First-principles data

* K2SiS3 in #12: PBEsol formation energy from the elements -1.1 eV atom⁻¹
* Ba2Sc2O5 in P21/c: r2SCAN formation energy from the elements -3.3 eV atom⁻¹
* Y3Rh2AuIn3 in #189: r2SCAN formation energy from the elements -0.8 eV atom⁻¹
* V2W2Mo3 in #12: PET-OMAD-S (machine-learned potential) formation energy from the elements -0.1 eV atom⁻¹
* In2Ga3Al3As8 in #156: r2SCAN+rVV10 (remark: doubtful: it includes the strain energy of another functional's geometry) formation energy from the elements -0.4 eV atom⁻¹
* Zr4PbC2Se in #187: r2SCAN+rVV10 formation energy from the elements -1.1 eV atom⁻¹
* HgMg2SeTe2 in #21: r2SCAN+SOC (remark: doubtful: it includes the strain energy of another functional's geometry) formation energy from the elements -0.8 eV atom⁻¹
* Sc4AuAg2Al in #166: BEEF-vdW formation energy from the elements -0.4 eV atom⁻¹
* Pt3Ni4Ge4 in #156: SOGGA (remark: doubtful: it includes the strain energy of another functional's geometry) formation energy from the elements -0.3 eV atom⁻¹
* GdY3Ti4O12 in Pm: r2SCAN (remark: not the ground state) formation energy from the elements -3.5 eV atom⁻¹
* NaCuBrI in P3m1: PET-OMat-S (machine-learned potential) formation energy from the elements -0.9 eV atom⁻¹
* MoAg in #221: MACE-MPA-0 (machine-learned potential) formation energy from the elements 1.0 eV atom⁻¹
* MnGaAl in #131: AM05 formation energy from the elements -0.2 eV atom⁻¹
* Pt4Ni3PdAu4In4 in #107: HSE06 formation energy from the elements -0.2 eV atom⁻¹
* Ga3Al5N7As in #156: LAK (remark: doubtful: it includes the strain energy of another functional's geometry) formation energy from the elements -1.0 eV atom⁻¹
* TiPd3 in Pmmn: PBEsol formation energy from the elements -0.6 eV atom⁻¹ [measured: TiPd3 (P63/mmc): formation enthalpy -260 kJ/mol, or -0.674 eV per atom]